Q: What does r2SCAN+D4 give for CaF2-type CoSi2?
A: The ΔHf is -0.44 eV/atom.
In experiments on it, the formation enthalpy is -102.9 kJ/mol.

Q: What does BLYP give for BaLa2ZnO5 [I4/mcm]?
A: The static k value is 51.7.
In the lab, BaLa2ZnO5 (I4/mcm) shows a static permittivity of 20.3 (polycrystal, microwave dielectric measurement).